DFT results

When As₂BIn₄PSb₂ (Cm, #8) (-0.8% biaxial strain in the (001) plane) is calculated with HSE12s+SOC, the average volume per atom is 26 Å³ per atom.
We ran PBEsol on Al2B6N5P3 (P3m1) and found that its compression modulus is 210 GPa.
We ran PBEsol on AlRhW₂ (Pmm2, #25) (remark: without LO-TO splitting) and found that its top zone-centre optical mode is 339 1/cm.
We ran PET-OMat-S (machine-learned potential) on AlNi₆Si (P4/mmm, #123) (remark: without LO-TO splitting) and found that its top zone-centre optical mode is 328 1/cm.
When CuO₂Rh (P6₃/mmc, #194) is calculated with HSE06, the theoretical bandgap energy is 2.3 eV. In experiments on CuO2Rh (3-layer polytype, R-3m), the band gap is 1.9 eV (powder, absorption edge in diffuse reflectance).
We ran PET-OMAD-S (machine-learned potential) on InAl3P3Sb (Pmm2) (-1.5% biaxial strain in the (001) plane) and found that its strain energy E_s is 3.133 meV atom⁻¹ and its direction-averaged in-plane stress σ_ip (positive for tension) is -1.445 GPa.
We ran PBEsol on Al₃As₄In₃Sb₂ (P3m1, #156) (remark: without LO-TO splitting) and found that its top zone-centre optical mode is 356 1/cm.
We ran HISS on Ag₄In₂Sc₅Ti (I4/mmm, #139) and found that its N(E) within ~0.4 eV of E_F is 0.430 states/eV per atom, its DOS spin polarization near E_F is 4.43 % and its largest atomic spin magnetic moment is 1.753 μB.
When MgO₃V (Cmcm, #63) is calculated with SCAN+rVV10, the magnetization M is 0.2 μB/atom.
When Ba3LaO4 (C2/m) (-1.5% biaxial strain in the (001) plane) is calculated with LDA, the N(E) within ~0.2 eV of E_F is 0.225 states/eV per atom.
We ran PBEsol on Cd₂MgS₃ (P-3m1, #164) (-0.5% biaxial strain in the (0001) plane) and found that its average volume per atom is 19 Å³ per atom.
We ran HSE03 on Sn₂TaV (I4mm, #107) and found that its theoretical bandgap energy is 0.0 eV.
We ran RPA@r²SCAN on CdO (Pm-3m) and found that its energy difference ΔE vs. the rock salt (B1) structure is 407.1 meV atom⁻¹.
We ran PET-OMat-S (machine-learned potential) on Ge₂Sn (Pnnm, #58) (remark: doubtful: it relaxed to a cell whose proportions differ from the given one's by over 8%) and found that its average volume per atom is 24 Å³ per atom.
When HfMo₂Se₈W (C2, #5) is calculated with r²SCAN+rVV10, the min. optical phonon freq. at Γ (imag. as negative) is 25.18 1/cm.
When Br₂Cl₂KPdRb (P2/m, #10) is calculated with PBEsol (remark: doubtful), the average electronic part of the relative permittivity is 3.004 and the static refractive index n(0) averaged over directions is 1.733.